DFT results

InSb2Se4Br (C2/m) was studied in vdW-DF-cx, where its theoretical least direct gap equals 1.02 eV. Experiment gives it a band gap of 1.35 eV (UV-vis diffuse reflectance).
titanium(III) oxide chloride (Pmmn) was studied in r²SCAN+D4, where its theoretical least direct gap equals 0.34 eV. In experiments on it, the band gap is 1.8 eV.
Within HSE06 hybrid DFT, γ-tungstia (on the r2SCAN structure) is found to have a theoretical least direct gap of 2.93 eV. When it is measured, the smallest direct gap is 3.5 eV (direct optical gap, photoelectrochemical).
Within PBEsol-1/2, Ag3CuS2 (I41/amd) (on the r2SCAN structure) is found to have a theoretical least direct gap of 1.17 eV. In experiments on Ag3CuS2 (I41/amd), the band gap is 1.05 eV (room-temperature tetragonal, powder, 300 K, diffuse reflectance).
Within DD-r²SCANH with spin-orbit coupling, K3Ta2AsSe11 (Cc) (on the r2SCAN+rVV10 structure) is found to have a theoretical least direct gap of 2.25 eV.
Dy3Ga5O12 (Ia-3d) was studied in B3LYP (remark: 4f levels left out), where its theoretical least direct gap equals 5.43 eV.
Within r²SCAN0, potassium vanadium trioxide (Pbcm) is found to have a theoretical least direct gap of 5.88 eV. When it is measured, the band gap is 3.1 eV (powder, 295 K, diffuse reflectance).
monoclinic lithium zirconium oxide was studied in vdW-DF-cx, where its theoretical least direct gap equals 3.92 eV. In experiments on it, the smallest direct gap is 5.5 eV (powder, UV-vis diffuse reflectance).
Gd(NO3)(OH)2 (P2_1) (on the r2SCAN+rVV10 structure) was studied in LC-ωPBE, where its theoretical least direct gap equals 11.40 eV.
Within HSE06+D3, Cs3Sb2Br9 (P-3m1) is found to have a theoretical least direct gap of 2.36 eV. Measurements on it find an optical gap of 2.3 eV (powder).
Within HSE06 hybrid DFT, RbSn2Br5 (I4/mcm) (on the r2SCAN+rVV10 structure) is found to have a theoretical least direct gap of 3.25 eV. Experiment gives it an optical gap of 3.2 eV (powder, optical spectroscopy).
Within r²SCANh, orthorhombic calcium metatantalate is found to have a theoretical least direct gap of 4.96 eV.
Tb4GaSbS9 (Aea2) was studied in PBE0 (remark: 4f levels left out), where its theoretical least direct gap equals 3.86 eV. When it is measured, the band gap is 2.44 eV (orthorhombic).
Within revPBE, RuIn3 (P4_2/mnm) is found to have a theoretical least direct gap of 0.62 eV.
dipotassium telluride (Fm-3m) (on the r2SCAN+rVV10 structure) was studied in QSGW, where its theoretical least direct gap equals 4.89 eV.
Within G0W0 from HSE06, rhombohedral dibismuth tritelluride (on the r2SCAN+rVV10 structure) is found to have a theoretical least direct gap of 0.93 eV. As measured, it has a smallest direct gap of 0.18 eV.
monazite-type strontium selenate was studied in revPBE+D3, where its theoretical least direct gap equals 3.81 eV.
KV2O4(IO3)3 (Ima2) (on the r2SCAN structure) was studied in PBE0, where its theoretical least direct gap equals 3.55 eV.
Within HLE17, AgSbO3 (Fd-3m) (on the r2SCAN structure) is found to have a theoretical least direct gap of 0.97 eV. In experiments on it, the optical gap is 2.3 eV (at room temperature, by spectroscopic ellipsometry, on a polished pressed pellet).
indium trichloride (C2/m) was studied in HSE06 hybrid DFT, where its theoretical least direct gap equals 5.20 eV.
indium monobromide (Cmcm) was studied in HSEsol, where its theoretical least direct gap equals 1.58 eV. Measurements on InBr (Cmcm) find a smallest direct gap of 2.33 eV (2 K, polarised reflection).
Bi3(TeO6)(BO3) (P6_3) (on the r2SCAN structure) was studied in DD-RSH-CAM with spin-orbit coupling, where its theoretical least direct gap equals 4.52 eV.
antifluorite dimagnesium silicide (on the r2SCAN structure) was studied in G0W0 from r²SCAN, where its theoretical least direct gap equals 2.67 eV. In experiments on Mg2Si (Fm-3m), the smallest direct gap is 2.17 eV (roughly, at 77 K, by reflectivity).
Within HSE06 with spin-orbit coupling, chalcopyrite silver gallium disulfide (on the r2SCAN structure) is found to have a theoretical least direct gap of 2.24 eV. As measured, it has a band gap of 2.7 eV (chalcopyrite, 298 K).